C12H20CoN2O12 (C2/m): theory against experiment

Volume. In the lab it is 9.18 Å³/atom (293 K, diffraction). Calculations give 9.2 Å³/atom with rVV10 and 8.854 Å³/atom with r²SCAN+rVV10.